DFT results

PBEsol gives Ir8Ge (I4/mmm, no. 139) (biaxially strained by +3% in the (110) plane) a density of electronic states g(E) within roughly 0.2 eV on either side of the Fermi level of 1.128 states/eV per atom, an E_strain of 27.71 meV/atom and a direction-averaged in-plane stress σip (positive for tension) of 10.08 GPa.

PBEsol gives ZrN (zirconium(III) nitride) (P-62m, no. 189) a computed band gap of 0.00 eV. In the lab, ZrN (Fm-3m) shows a band gap of 0 eV (a metal, no gap).